DFT results

[r2SCAN+rVV10] ScZr2In (space group I4/mmm): calculated VBM–CBM gap = 0.00 eV
[r2SCAN] MgZrF6 (space group Fm-3m): calculated VBM–CBM gap = 7.58 eV
[HSE06] Mg4CdTe5 (space group P3m1): calculated VBM–CBM gap = 2.44 eV
[r2SCAN+rVV10] GaZn2AgTe4 (space group Cm, #8): calculated VBM–CBM gap = 0.17 eV
[PBEsol] HfMgB4 (space group P6/mmm, #191): calculated VBM–CBM gap = 0.00 eV
[r2SCAN] Nb3Ba4O12 (space group P6_3mc, #186): calculated VBM–CBM gap = 0.00 eV
[HSE06] alpha-GeSe (space group Pnma): calculated VBM–CBM gap = 1.09 eV; vs measured: band gap = 1.2 eV (optical)
[r2SCAN] W3ZrN4 (space group Pm-3m, #221): calculated VBM–CBM gap = 0.00 eV
[r2SCANh] TbKO2 (space group R-3m, #166) (remark: 4f levels left out): calculated VBM–CBM gap = 5.26 eV
[HSE06] WTeSe (space group C2/m, #12): calculated VBM–CBM gap = 0.00 eV
[r2SCAN] Os3ScB4 (space group Cmcm, #63): calculated VBM–CBM gap = 0.00 eV
[HSE06] V3BaO8 (space group P2_1/m, #11): calculated VBM–CBM gap = 2.98 eV
[DD-r2SCANH with spin-orbit coupling] strontium magnesium tantalate (space group P-3m1, #164): calculated VBM–CBM gap = 5.85 eV
[HSE06] TaNbO4 (space group C2/m): calculated VBM–CBM gap = 0.93 eV
[HSE06] Sr3Na2P4 (space group P2_1/c, #14): calculated VBM–CBM gap = 1.57 eV
[DD-r2SCANH with spin-orbit coupling] GaScO3 (space group C2/m, #12): calculated VBM–CBM gap = 6.57 eV